{"formula": "MgCd4Se2Te3", "sg": "I-4m2", "xc": "PET-MAD-S 1.6 (machine-learned potential)", "bulk modulus K [GPa]": 41}
{"formula": "Rb3Ag3Bi2", "sg": "P-6m2", "xc": "DFT (PBEsol)", "enthalpy of formation [eV atom⁻¹]": 0.15}
{"formula": "PbSiO4", "sg": "Cmmm", "xc": "DFT (PBEsol)", "remark": "doubtful: the gap is so narrow that the bands may be crossed or inverted", "calculated lowest direct band-gap energy E_dir [eV]": 0.064}
{"formula": "w-boron nitride", "case": "-0.75% (0001) biaxial strain", "observed": "BN (hexagonal (h-BN), P63/mmc): smallest direct gap = 6.4 eV (film, 300 K, photocurrent spectroscopy)", "xc": "GW (G0W0@PBE)", "calculated lowest direct band-gap energy E_dir [eV]": 10.31}